| Crystal | Symmetry | Method | r²SCAN energy gap with spin-orbit interaction [eV] | experimental value |
|---|---|---|---|---|
| monoclinic Bi2Sn3S8 | C2/m | r2SCAN with spin–orbit coupling | 0.12 | - |
| monoclinic RbBaAs3 | C2/m | r2SCAN with spin–orbit coupling | 0.61 | - |
| SrAl2O4 | P6122 | r2SCAN with spin–orbit coupling | 4.64 | SrAl2O4 (P21): optical gap = 6.5 eV (onset of fundamental absorption in VUV spectra) |
| trigonal NaNi2S3 | P-3m1 | r2SCAN with spin–orbit coupling | 0.53 | - |
| monoclinic NbO2F | Cc | r2SCAN with spin–orbit coupling | 2.77 | NbO2F (alloy, Pm-3m): band gap = 3.29 eV (UV-vis diffuse reflectance) |
| orthorhombic NaCaAlSi2O7 | Cmm2 | r2SCAN with spin–orbit coupling | 5.40 | - |
| monoclinic AuGaSe2 | Cc | r2SCAN with spin–orbit coupling | 1.30 | - |
| orthorhombic CaB2O4 | Pbcn | r2SCAN with spin–orbit coupling | 5.96 | - |
| orthorhombic Tl3VSe2S2 | Fmm2 | r2SCAN with spin–orbit coupling | 1.51 | - |
| orthorhombic C4H6N2OS | P212121 | r2SCAN with spin–orbit coupling | 4.00 | - |
| rhombohedral KAuCl2 | R-3m | r2SCAN with spin–orbit coupling | 3.65 | - |
| cubic Tl2SnCl6 | Fm-3m | r2SCAN with spin–orbit coupling | 2.83 | - |